Experiment gives WB (I41/amd) a volume of 10.27 Å³/atom (diffraction). DFT-PBE predicts that MoB-type tungsten monoboride has a mean atomic volume of 10.5 Å³ per atom.

DFT (r2SCAN) predicts that AgAlB4S8 (space group C2) has a mean atomic volume of 16.0 Å³ per atom.

DFT (r2SCAN) predicts that sodium trichloride (space group Cmcm) has a mean atomic volume of 26.5 Å³ per atom.

DFT-PBE gives CoPRh (space group Pnma) a mean atomic volume of 11.8 Å³ per atom.

r²SCAN+rVV10 predicts that AgScTe2 (space group P3m1) has a mean atomic volume of 28.8 Å³ per atom.

r²SCAN+rVV10 predicts that CsCu2S4V (space group Pma2) has a mean atomic volume of 26.0 Å³ per atom.

DFT (r2SCAN) predicts that F3KPd (space group Pm-3m) has a mean atomic volume of 15.5 Å³ per atom.

DFT-PBE predicts that inverse perovskite Ce3InN has a mean atomic volume of 24.0 Å³ per atom.

r²SCAN+rVV10 gives Lu6B14O21Cl18 (space group P1) a mean atomic volume of 17.9 Å³ per atom.

DFT (r2SCAN) predicts that Cu3Ga4Ni9 (space group Pm-3m) has a mean atomic volume of 11.3 Å³ per atom.

Experimentally, F6KRb2Sc (Fm-3m) has a volume of 18.34 Å³/atom (300 K, diffraction). hybrid DFT (HSE06) gives elpasolite F6KRb2Sc (space group Fm-3m) a mean atomic volume of 18.9 Å³ per atom.

DFT (r2SCAN) predicts that CoPt2S4 (space group Fd-3m) has a mean atomic volume of 17.0 Å³ per atom.

DFT (r2SCAN) predicts that O4ScU (space group R-3m) has a mean atomic volume of 11.9 Å³ per atom.

DFT (r2SCAN) predicts that CrFeScSi2 (space group Pbcm) has a mean atomic volume of 13.6 Å³ per atom.

DFT-PBE gives Ho3Tl5 (space group Cmcm) a mean atomic volume of 27.0 Å³ per atom.

DFT (r2SCAN) gives F6MgRb2Zn (space group Fm-3m) a mean atomic volume of 13.6 Å³ per atom.